First-principles data

crystal	space group	theory	remark	result	expt.
Au2 Co1 Ir1 Sc4	R-3m	vdW-DF2	doubtful: it includes the strain energy of another functional's geometry	E_f -0.70 eV atom⁻¹	-
zinc metastannate	Amm2	evGW@r²SCAN	-	calculated smallest direct gap 3.077 eV	ZnSnO3 (R-3): band gap = 3.7 eV (powder, optical absorption)
B4 P3 Sb1	Amm2	PBEsol	-	incompressibility 147 GPa	-
Au5 S4 Sb1	P-1	PET-MAD-S 1.6 (machine-learned potential)	-	volume 22.3 Å3/atom	-